Q: What does r2SCAN+rVV10 give for YMoN$_3$ in C2/c?
A: The mean atomic volume is 14.3 Å3/atom.

Q: What does HSEsol give for wurtzite GaSb in P63mc?
A: The mean atomic volume is 28.0 Å3/atom.

Task: estimate the DFT-r2SCAN result for TiFe$_7$ in Im$\bar{3}$m.
Answer: mean atomic volume 12.0 Å3/atom

Task: estimate the DFT-r2SCAN result for SrInAlTe4 in P4/nbm.
Answer: mean atomic volume 35.8 Å3/atom

Task: estimate the DFT-r2SCAN result for CuAlOTe in P4/nmm.
Answer: mean atomic volume 15.8 Å3/atom

Q: What does DFT-r2SCAN give for K$_2$VTe$_3$O$_{12}$ in R$\bar{3}$m?
A: The mean atomic volume is 14.0 Å3/atom.

Task: estimate the r2SCAN+rVV10 result for Cu$_4$CdZnSn$_2$S$_8$ in P$\bar{4}$2m.
Answer: mean atomic volume 20.2 Å3/atom

Q: What does DFT-r2SCAN give for NbAl$_2$ in Pnma?
A: The mean atomic volume is 16.2 Å3/atom.

Task: estimate the DFT-r2SCAN result for Ni$_4$GaGe$_3$ in Pmc2$_1$.
Answer: mean atomic volume 13.2 Å3/atom

Task: estimate the DFT-r2SCAN result for Ca3Ti2O7 in I4/mmm.
Answer: mean atomic volume 12.0 Å3/atom

Q: What does DFT-PBEsol give for Nb5Al2C3 in R-3m?
A: The mean atomic volume is 13.7 Å3/atom.

Task: estimate the DFT-r2SCAN result for Fe5Ga7Nd in Imm2.
Answer: mean atomic volume 14.9 Å3/atom

Q: What does DFT-r2SCAN give for Cs$_5$K$_4$Au in I4/mmm?
A: The mean atomic volume is 87.2 Å3/atom.

Task: estimate the rev-vdW-DF2 result for Na2AuAs in Cmcm.
Answer: mean atomic volume 22.5 Å3/atom

Q: What does r2SCAN+rVV10 give for CsAsTe2 in P21/c?
A: The mean atomic volume is 38.2 Å3/atom.

Task: estimate the DFT-r2SCAN result for germanium monotelluride in Pnma.
Answer: mean atomic volume 29.9 Å3/atom
Measurements on GeTe (Fm-3m) find a volume of 27.27 Å³/atom (diffraction).